crystal & space group & system & functional & remark & result & experimental value \\
\hline
B20 MnSi & #198 & - & LDA & - & total magnetic moment per atom 0.49 μB/atom & saturation moment per atom 0.2 μB (below Curie temperature) \\
ordered W$_{0.5}$Mo$_{0.5}$Se$_2$ & - & 2D slab, biaxially strained in plane by +1% & r²SCAN & - & electron effective mass m* 0.39 mₑ & - \\
ordered In$_{0.125}$Al$_{0.875}$N & #123 & (001) in-plane biaxial strain of +1% & GGA-PBEsol & - & perpendicular strain ε$_⊥$ along the (001) normal -0.765 % & - \\
wurtzite InSb & #186 & ε$_{biax}$ = +3.6% in the (11$\bar{2}$0) plane, all other strains zero & GGA-PBE & without LO-TO splitting & maximum zone-center phonon frequency (no LO-TO splitting) 155 cm^-1 & unstrained InSb (zincblende, F-43m): highest zone-centre phonon 179.6 cm⁻¹ (300 K, polarized micro-Raman) \\
theta-Al$_2$O$_3$ & #12 & -1% [001] uniaxial strain & GGA-PBEsol & without LO-TO splitting & maximum zone-center phonon frequency (no LO-TO splitting) 831 cm^-1 & unstrained Al2O3 (corundum, R-3c): highest zone-centre phonon 751 cm⁻¹ (ceramic, Raman backscattering) \\
ordered Mg$_{0.25}$Zn$_{0.75}$O & #166 & - & GGA-PBE & - & ΔH$_f$ -1.62 eV atom⁻¹ & - \\
TaWCN & #8 & - & SevenNet-0 (machine-learned potential) & - & V/N 11.0 Å³ per atom & - \\
Mg$_2$Zn$_2$SeTe$_3$ & #42 & - & GGA-PBEsol & - & V/N 28.8 Å³ per atom & - \\
Tm$_3$V$_2$Fe$_2$ & #57 & - & GGA-PBE & - & ΔH$_f$ 0.10 eV atom⁻¹ & - \\
half-Heusler TiPtSn & #216 & - & PBE0 & - & calculated band gap 2.00 eV & - \\
SnWO$_5$ & #107 & - & GGA-PBEsol & - & ΔH$_f$ -1.76 eV atom⁻¹ & - \\
NaBiS$_2$ & #166 & (0001) in-plane biaxial strain of -1.6% & LDA & - & electron effective mass m* 0.22 mₑ & - \\
ordered AlP$_{0.6}$As$_{0.4}$ & #160 & - & LDA & - & electron effective mass m* 0.33 mₑ & - \\
AgCrSe2 & R3m & +1% biaxial strain in the (0001) plane & GGA-PBE & - & perpendicular strain ε$_⊥$ along the (0001) normal -0.800 % & - \\
LuScO$_3$ & #62 & lattice parameters set to GdScO$_3$ values & GGA-PBE & - & mean distance to the closest neighbouring atom 2.150 Å; Lu-site bond length averaged over the 8 nearest neighbours 2.510 Å & - \\
PbZrO3 & Amm2 & - & GGA-PBEsol & - & a-axis length 4.118 Å; b-axis lattice constant 5.864 Å; c 5.995 Å; ρ$_{calc}$ 7.947 g/cc; mean distance to the closest neighbouring atom 2.097 Å; d$_{min}$(Pb–first shell) 2.356 Å & a = 4.134, b = 5.89, c = 5.897 Å (diffraction, on the paper's own axes); PbZrO3 (Pbam): density 8.3 g/cm³ \\
delafossite CuRhO$_2$ & - & - & GGA-PBEsol & doubtful & static dielectric constant ε$_0$ 13.4 & - \\
rutile SnO$_2$ & #136 & - & r²SCAN & without LO-TO splitting & maximum zone-center phonon frequency (no LO-TO splitting) 763 cm^-1 & highest zone-centre phonon 777 cm⁻¹ (rutile, single crystal, B2g mode) \\
GeSiN$_2$O & #4 & (100) in-plane biaxial strain of -3% & HSE06@PBE & - & calculated minimum vertical band gap 5.505 eV & - \\
La$_2$RuVO$_6$ & #123 & - & LDA & - & calculated band gap 0.00 eV & - \\
AuAgZn2 & Fm-3m & +2.4% biaxial strain in the (001) plane & GGA-PBEsol & without LO-TO splitting & maximum zone-center phonon frequency (no LO-TO splitting) 156 cm^-1 & - \\
MnAsO$_2$F$_2$ & #15 & - & PBE+U & - & ΔH$_f$ -2.20 eV atom⁻¹ & - \\
rock-salt CrN & #225 & - & MACE-MPA-0 (machine-learned potential) & not the ground state & bulk elastic modulus 145 GPa & bulk modulus 257 GPa (powder, 300 K, synchrotron X-ray diffraction in a large-volume press) \\
B$_2$AlSb$_3$ & #44 & - & GGA-PBEsol & - & G$_{VRH}$ 54.21 GPa; VRH-averaged elastic modulus E 133.3 GPa; Poisson's ratio (Voigt–Reuss–Hill average) 0.229; estimated Vickers hardness (empirical correlation) 8.185 GPa; longitudinal sound velocity v$_l$ (polycrystalline) 5.360 km s⁻¹; polycrystalline transverse sound velocity 3.176 km s⁻¹ & - \\